Computed values

Formula; Space group; Case; experiment; Theory; Remark; Result
BaSrF2Br2; P4mm; -; -; DFT-r2SCAN; -; average volume per atom 24 A^3/atom
ScInBiO2; I4mm; under biaxial strain of -1.2% in the (001) plane; -; vdW-DF; -; D(E) averaged from about 0.2 eV below to about 0.2 eV above E_F 0.219 states/eV per atom
Ta2NbRu6Pt3; C2/m; -; -; MACE-MPA-0 (machine-learned potential); -; "Voigt–Reuss–Hill shear modulus 151.5 GPa; VRH Young's modulus 388.1 GPa; highest zone-center phonon frequency of the computed cell 220.7 1/cm; energy relative to the composition-weighted average of NbRu2Pt and TaRu2Pt in their P4/mmm forms -1.091 meV per atom; ν_H 0.281; longitudinal sound speed in the polycrystalline material 5.759 km/s"
MgGa2Se4 (magnesium gallium selenide); P-42m; -; -; DFT-r2SCAN; -; electron effective mass m* 0.18 m_e
Mg6TeS5; Cm; -; -; DFT (LDA); doubtful: it includes the strain energy of another functional's geometry; energy relative to the composition-weighted average of MgTe and MgS in their F-43m forms 21.65 meV per atom
Ag2HgSiS3Te; Cm; -; -; DFT-HSE06; -; "cell parameter a 8.251 angstrom; b 8.031 angstrom; lattice constant c 7.156 angstrom; D_calc 5.633 g cm⁻³; average distance from each atom to its closest neighbor 2.345 angstrom; angle between the a and c axes of the conventional cell 123.8 degrees"
Tl3SO4F; P-43m; -; -; DFT-PBEsol; without LO-TO splitting; ω_max(Γ) 993 1/cm
CdTe (cadmium telluride); -; -; volume 34.01 Å³/atom (diffraction); DFT-r2SCAN; -; average volume per atom 35 A^3/atom
SrPdTe; F-43m; -; -; DFT-PBEsol; -; average volume per atom 26 A^3/atom
BaMgPF; P4/nmm; -; -; DFT-PBEsol; -; average volume per atom 22 A^3/atom
MgZn2S2Se; I-4m2; -; -; DFT-PBEsol; -; low-frequency dielectric constant 9
MgCu4P2; P42/mnm; -; -; r2SCAN+D3(BJ); -; E_form -0.3 eV per atom
LaTaGe; P4/nmm; -; -; optB86b-vdW; -; average volume per atom 23 A^3/atom
CaInN; P4/nmm; -; -; HSE12s; -; calculated VBM–CBM gap 0.0 eV
Ti3PtN; Pmmm; -; -; r2SCAN+SOC; -; average volume per atom 14 A^3/atom
YZrCu2Ga2; P-6m2; -; -; DFT-PBEsol; -; wavenumber of the lowest-lying optical phonon at the Brillouin zone centre (negative if imaginary) 72.96 1/cm
Ag2Ni5; I4/mmm; -; -; DFT-HSE06; doubtful: the cell isn't fully relaxed; "D(E) averaged from about 0.2 eV below to about 0.2 eV above E_F 0.447 states/eV per atom; electron spin polarization in an energy window around E_F -52.01 %; largest local magnetic moment (spin contribution) 0.949 μ_B"
Rb3RhH6; Fm-3m; -2.4% [110] uniaxial strain; -; HISS+SOC; -; calculated VBM–CBM gap 5.2 eV
ordered Mg0.25Cd0.75S0.5Se0.5; R3m; under 1.5 GPa pressure; -; DFT-r2SCAN; -; calculated VBM–CBM gap 1.4 eV
SrCaMg3Ga; R3m; -; -; DFT-r2SCAN; -; "D_calc 2.757 g cm⁻³; average distance from each atom to its closest neighbor 3.228 angstrom; average nearest-neighbor distance around Ca (CN = 16) 3.633 angstrom; average nearest-neighbor distance around Sr (CN = 16) 3.634 angstrom"
Ag2GeS2Te; Cmc2_1; [010], [001] shear strain component = +3%; -; DFT-r2SCAN; -; wavenumber of the lowest-lying optical phonon at the Brillouin zone centre (negative if imaginary) 24.66 1/cm
BaZrN2; P4/nmm; -; -; DFT-r2SCAN; -; E_form -1.5 eV per atom
In7P2As5; R3m; -; -; DFT-r2SCAN; doubtful: the gap is so narrow that the bands may be inverted; electron effective mass m* 0.02 m_e
PtZn2Ga; P4/mmm; -; -; DFT-PBEsol; -; "elastic stiffness coefficient c33 295.8 GPa; elastic stiffness coefficient c44 73.36 GPa; direction-averaged Drude plasma frequency 6.695 eV; ab-plane unscreened plasma frequency 6.571 eV; bare c-axis plasma frequency ω_p,c 6.936 eV; product of resistivity and electron mean free path, averaged over directions 11.22 10⁻¹⁶ Ω m²"